Calculated properties

| compound | space group | system | experiment | functional | remark | result |
|---|---|---|---|---|---|---|
| TiAgInSn | Pmmm | - | - | WC | - | computed E<sub>g</sub> 0.0 eV |
| SnZrS<sub>4</sub> | I-4, No. 82 | - | - | SOGGA11-X | - | computed smallest direct gap 4.423 eV |
| CuSrSi | P6<sub>3</sub>/mmc, No. 194 | - | - | DFT (r2SCAN) | - | electrical resistivity at 300 K 22 μΩ cm |
| Sc<sub>2</sub>SSe<sub>2</sub> | C2/m, No. 12 | - | - | PET-MAD-S 1.6 (machine-learned potential) | - | lowest zone-center optical phonon frequency (negative if imaginary) 103.3 cm-1; κ<sub>l</sub>,avg (300 K) 4.764 W/m-K; Tr(κ<sub>L</sub>)/3 at 300 K with zero isotopic mass variance 4.837 W/m-K |
| Sc<sub>3</sub>S<sub>4</sub> | I4/mmm, No. 139 | - | - | hybrid DFT (HSE06) | - | formation energy per atom -2.1 eV/atom |
| Hg<sub>4</sub>Pb<sub>2</sub>Se<sub>3</sub>S<sub>3</sub> | P1, No. 1 | (001) biaxial strain, ε = +1% | - | r²SCAN+rVV10+SOC | - | computed E<sub>g</sub> 1.2 eV |
| Tl2CaGeS4 | I-42m | - | - | DFT (PBEsol) | doubtful | mean electronic dielectric constant ε<sub>∞</sub> 7.864; long-wavelength index of refraction (isotropic average) 2.804 |
| C<sub>2</sub>ClNO | P-1, No. 2 | under 1.5 GPa pressure | - | r²SCAN+D3(BJ) | - | cell length b 6.437 Å; unit-cell edge length c 6.634 Å; ρ<sub>calc</sub> 1.950 g cm⁻³; average distance from each atom to its closest neighbor 1.283 Å; smallest first-neighbour distance of chlorine 1.727 Å; first-shell Cl bond distance (max.) 1.727 Å |
| α-HgS | - | strained +1.5% in shear between [0001] and [1-100] | unstrained HgS (P3221): band gap 2.0 eV | HSE06+D3 | - | computed E<sub>g</sub> 2.6 eV |
| Sn<sub>2</sub>CdPbSe<sub>4</sub> | C2/m, No. 12 | (010) biaxial strain, ε = +1.5% | - | hybrid DFT (HSE06) | - | computed smallest direct gap 1.018 eV; E<sub>strained</sub> − E<sub>unstrained</sub> 3.090 meV/atom; avg. in-plane stress (+ = tension) 1.180 GPa |
| W<sub>5</sub>Ta<sub>3</sub> | Cmmm, No. 65 | - | - | DFT (r2SCAN) | - | electrical resistivity at 300 K 4 μΩ cm |
| MnScAsO | P4/nmm, No. 129 | (001) biaxial strain, ε = +1% | - | DFT (r2SCAN) | - | atomic volume 16 Å³/atom |
| SnGe<sub>2</sub>Si<sub>6</sub>C | Cm, No. 8 | - | - | PET-MAD-S 1.6 (machine-learned potential) | - | atomic volume 20 Å³/atom |
| V<sub>6</sub>CN<sub>2</sub> | P-31m, No. 162 | fixed Ta<sub>6</sub>CN<sub>2</sub> cell | - | r²SCAN+SOC | - | computed E<sub>g</sub> 0.0 eV |
| B2 AlPd | Pm-3m, No. 221 | +2.4% biaxial (001) strain at constant perpendicular cell length | - | HISS | - | density of electronic states g(E) within roughly 0.2 eV on either side of the Fermi level 0.250 states/eV per atom; mean Fermi speed 13.35 10⁵ m/s; E<sub>strained</sub> − E<sub>unstrained</sub> 17.82 meV/atom; avg. in-plane stress (+ = tension) 7.779 GPa |
| B<sub>4</sub>NAs<sub>3</sub> | Amm2, No. 38 | - | - | GFN1-xTB (tight binding) | - | atomic volume 11 Å³/atom |
| PbNi<sub>3</sub> | P6<sub>3</sub>/mmc, No. 194 | - | - | EAM (force field) | doubtful: it relaxed to a cell whose proportions differ from the given one's by over 8% | C<sub>44</sub> 37.21 GPa; ν<sub>VRH</sub> 0.430; longitudinal sound speed in the polycrystalline material 3.433 km s⁻¹; transverse elastic wave velocity in the polycrystal 1.204 km s⁻¹; elastic-constant Debye temperature T<sub>D</sub> 159.9 K |
| 6H-SiC | - | +2.4% biaxial (0001) strain at constant perpendicular cell length | unstrained SiC (3C, F-43m): smallest direct gap 6.0 eV (298 K) | hybrid DFT (HSE06) | - | computed smallest direct gap 4.125 eV |
| RuIrTiGe | I-4m2, No. 119 | - | - | PET-OMat-S (machine-learned potential) | without LO-TO splitting | maximum zone-center phonon frequency (no LO-TO splitting) 241 cm-1 |
| CaMgTl2I6 | Pm | - | - | r²SCAN+rVV10 | - | ρ<sub>calc</sub> 5.276 g cm⁻³; average distance from each atom to its closest neighbor 3.056 Å; cell parameter a 9.047 Å; cell length b 4.453 Å; unit-cell edge length c 9.717 Å; lattice angle β of the conventional cell 96.99 deg |
| SnCdRb<sub>2</sub>Br<sub>6</sub> | R3, No. 146 | - | - | DFT (PBEsol) | - | formation energy per atom -1.3 eV/atom |
| inverse spinel Fe<sub>3</sub>O<sub>4</sub> | - | under 10 GPa pressure | Fe3O4 (Fd-3m) at ambient pressure: volume 10.53 Å³/atom (10 K, diffraction) | CHGNet 0.3.0 (machine-learned potential) | - | atomic volume 10 Å³/atom |
| Ta3Ni | Pm-3n | on the lattice of Ta3Pd | - | DFT (r2SCAN) | - | lowest zone-center optical phonon frequency (negative if imaginary) 83.03 cm-1 |
| PdPt5Ag2 | Immm | -0.8% uniaxial strain along [001] | - | DFT (r2SCAN) | - | lowest zone-center optical phonon frequency (negative if imaginary) 79.26 cm-1 |